Simulation summary

At the GW (G₀W₀@r2SCAN) level, Ba2Te2SeS in P1, triclinic (biaxially strained by -2.4% in the (001) plane) shows a calculated band gap Eg of 1.66 eV.
According to DFT-LDA, Cu2SiSTeSe in P21, monoclinic has a calculated band gap Eg of 0.56 eV.
According to revM06, ordered Ge0.125Si0.875 in Cmm2, orthorhombic has a calculated band gap Eg of 1.75 eV.
According to evGW0@r2SCAN, Ge in Cmcm, orthorhombic has a calculated band gap Eg of 0.72 eV.
According to HSE06 hybrid DFT, Mg4BiAsN6 in Cm, monoclinic (lattice parameters set to Mg4BiSbN6 values) has a calculated band gap Eg of 2.21 eV.
Experiment gives unstrained Ga2S3 (monoclinic, Cc) a band gap of 3.05 eV (single crystal, 300 K, thermoreflectance). At the MGGAC level, hexagonal Ga2S3 (biaxially strained by +1% in the (0001) plane) shows a calculated band gap Eg of 2.97 eV.
According to DFT (PBEsol), In4SiGeS2Te4 in Amm2, orthorhombic (at a pressure of 1.5 GPa) has a calculated band gap Eg of 0.00 eV.
According to r2SCANh, ScGa2N3 in Immm, orthorhombic has a calculated band gap Eg of 2.90 eV.
At the HSEsol level, ZnGeO3 in Amm2, orthorhombic (uniaxial strain ∥ [010]: +3%) shows a calculated band gap Eg of 3.19 eV.
According to HSE06 hybrid DFT, Cd2SnSiP4 in I-4 (on the lattice of Hg2SnSiP4) has a calculated band gap Eg of 2.00 eV.
At the HSE06 hybrid DFT level, Pt8NiAu in P4/m, tetragonal shows a calculated band gap Eg of 0.00 eV.
According to BLYP, Ca2NiRh in Immm, orthorhombic has a calculated band gap Eg of 0.00 eV.
According to DFT (PBEsol), RbAuS2 in P4/mbm, tetragonal has a calculated band gap Eg of 1.14 eV.
Measurements on unstrained Al2O3 (α, R-3c) find a band gap of 8.7 eV (single crystal). According to HSE06 hybrid DFT, Al2O3 in Cmc21 (+2% biaxial strain in the (001) plane) has a calculated band gap Eg of 5.83 eV.
According to r2SCAN meta-GGA, FrRb3I4 in Cmmm (on the lattice of FrK3I4) has a calculated band gap Eg of 4.47 eV.
When unstrained V3Al (phase not stated) is measured, the band gap is 0 eV (a metal, no gap). According to DFT (PBEsol), V3Al in P4/mmm (-1.6% biaxial strain in the (100) plane) has a calculated band gap Eg of 0.00 eV.